DFT results

crystal, symmetry, case, functional, remark, result, measured
In3GaNAs3, R3m, P = 2 GPa, DFT (LDA), -, mean density of states in a window of roughly ±0.2 eV centred on E_F 0.129 states/eV per atom, -
CdAg4As2, R-3m, -, DFT-r2SCAN, -, ΔH_f 0.1 eV/atom, -
YSc2InN4, P2/m, -, DFT-PBEsol, -, ΔH_f -1.4 eV/atom, -
Fe2PdMn6, C2/m, (001) in-plane biaxial strain of -0.8%, DFT-PBEsol, not the ground state; doubtful, maximum first-shell bond length around manganese 2.799 angstrom; strain perpendicular to the (001) plane 0.695 %, -
wurtzite zinc selenide, -, +1.5% strain applied along the [11-20] axis, DFT (LDA), -, atomic volume 22 Å³ per atom, unstrained ZnSe (P63mc): volume 22.39 Å³/atom (diffraction)
scheelite-type barium tungstate, -, (001) in-plane biaxial strain of -2.25%, DFT-PBEsol, -, total energy per atom referenced to zero strain 6.808 meV/atom; half-trace of the in-plane stress tensor (compression negative) -2.714 GPa, -
VMnIrRh, Pmmm, (001) in-plane biaxial strain of +4.5%, v2-sregTM, doubtful, magnetic moment per atom 0.4 μB/atom, -
In2Al4N3As3, Cm, at the lattice parameters of Ga2Al4N3As3, DFT-r2SCAN, -, calculated bandgap 0.0 eV, -